Computed values

According to QSGW with the vertex, orthorhombic perovskite strontium metaplumbate (with r2SCAN cell and atomic positions) has a calculated band gap of 2.0 eV. As measured, it has a band gap of 1.76 eV (optical).
According to PBE0, Li3N (space group P6/mmm) (on the r2SCAN structure) has a calculated band gap of 2.7 eV. As measured, Li3N (P6/mmm) has a band gap of 2.2 eV (300 K).
At the G0W0@r2SCAN level, tetragonal tricadmium diphosphide (with r2SCAN cell and atomic positions) shows a calculated band gap of 0.4 eV. As measured, Cd3P2 (P42/nmc) has a band gap of 0.55 eV (tetragonal, low (cryogenic) temperature).
According to B3LYP, NaSb (space group P21/c) has a calculated band gap of 1.3 eV. When NaSb (P21/c) is measured, the band gap is 0.8 eV (monoclinic, approximate).
According to RPBE, cadmoselite (cadmium(II) selenide) has a calculated band gap of 0.6 eV. As measured, CdSe (P63mc) has a band gap of 1.7 eV (300 K).
According to HSE06, covellite cupric sulfide has a calculated band gap of 0.0 eV.
At the r2SCAN+D3 level, MoI2 (molybdenum(II) iodide) (space group Cmce) shows a calculated band gap of 1.9 eV.
At the r²SCAN level, monoclinic gallium monotelluride shows a calculated band gap of 1.5 eV. In the lab, it shows a band gap of 1.8 eV (layered, 0 K).
At the HSE06 level, LiClO4 (lithium perchlorate) (space group Pnma) shows a calculated band gap of 8.4 eV.
According to LAK, orthorhombic tin(II) selenide (space group Pnma) (structure from r2SCAN with the rVV10 vdW correction) has a calculated band gap of 1.1 eV. When SnSe (Pnma) is measured, the band gap is 0.9 eV (approximate).
According to r2SCANh, Na2ZnSn2S6 (space group Fdd2) has a calculated band gap of 2.9 eV. Measurements on Na2ZnSn2S6 (Fdd2) find a band gap of 2.71 eV (orthorhombic).
At the HSE06, corrected for spin-orbit coupling level, Cs2TlAgBr6 (space group Fm-3m) shows a calculated band gap of 0.1 eV. In experiments on Cs2TlAgBr6 (Fm-3m), the band gap is 0.95 eV.
According to HSE06+D3, Mg10Si3O14(OH)4 (space group Pnn2) has a calculated band gap of 7.4 eV.
At the G0W0@r2SCAN level, triclinic cupric tungstate (space group P-1) (with r2SCAN cell and atomic positions) shows a calculated band gap of 2.6 eV. When CuWO4 (P-1) is measured, the band gap is 2.3 eV (triclinic, wolframite-related, 300 K, optical absorption).
According to r²SCAN, cubic disodium sulfide has a calculated band gap of 3.0 eV.
According to HSE06, vaesite (nickel disulphide) (with r2SCAN cell and atomic positions) has a calculated band gap of 2.2 eV. Experimentally, it has a band gap of 0.27 eV.